First-principles data

We ran r2SCAN+D4 on europium(II,III) sulfide (Eu3S4) (space group I-43d, cubic) and found that its magnetic moment is 2.7 μ_B/atom.
We ran r2SCANh on pyrophanite (manganese(II) titanate) and found that its mean atomic volume is 11 Å³ per atom. Experimentally, it has a volume of 10.89 Å³/atom (diffraction).
When Ba3Gd2P4S16 (space group Pbcn, orthorhombic) is calculated with r2SCANh, the mean atomic volume is 26 Å³ per atom. Measurements on it find a volume of 24.87 Å³/atom (293 K, diffraction).
We ran RPBE on EuTiO3 (space group Pm-3m) and found that its m_spin(Eu) is 6.66 μ_B.
We ran PBE+U on Fe3P (space group I-4) and found that its m_spin(Fe) is 2.89 μ_B. When it is measured, the ordered moment is 1.25 μB (Fe3P type, for Fe, Fe(III) site, neutron diffraction).
We ran SCAN on CABB double perovskite (remark: without LO-TO splitting) and found that its maximum zone-center phonon frequency (no LO-TO splitting) is 174 1/cm. In the lab, Cs2AgBiBr6 (Fm-3m) shows a highest zone-centre phonon of 177.3 cm⁻¹ (single crystal, multi-wavelength Raman spectroscopy).
We ran DFT-PBE on FeB-type LaSi (space group Pnma) and found that its ΔEf is -0.7 eV per atom. When it is measured, the formation enthalpy is -130 kJ/mol (298 K).
When Yb2CdS4 (space group Fd-3m, cubic) is calculated with rev-vdW-DF2, the m_spin(Yb) is 0.45 μ_B.
We ran HSEsol on tetragonal bismuthyl iodide (space group P4/nmm, tetragonal) and found that its ΔEf is -1.0 eV per atom.
When NiPS3 (space group C2/m) (on the r2SCAN+rVV10 structure) is calculated with r2SCAN+rVV10 with independent particles and HSE06's gap, where absorption reaches 1 per μm (remark: by direct transitions alone, 0.08 eV above the indirect gap), the calculated optical bandgap is 3.02 eV. As measured, it has a band gap of 1.6 eV (monoclinic, approximate).
We ran an optimally tuned hybrid with spin-orbit coupling on ilmenite sodium bismuthate(V) (based on the r2SCAN crystal structure) and found that its calculated direct gap Eg^dir is 3.26 eV.
When Fe3Al2Si4 (space group Cmcm, orthorhombic) is calculated with RPBE, the unit-cell parameter a is 3.676 Å, the cell parameter along the b axis is 12.293 Å and the cell length c is 10.139 Å. When it is measured, a = 3.669, b = 12.385, c = 10.147 Å (293 K, diffraction, on the paper's own axes).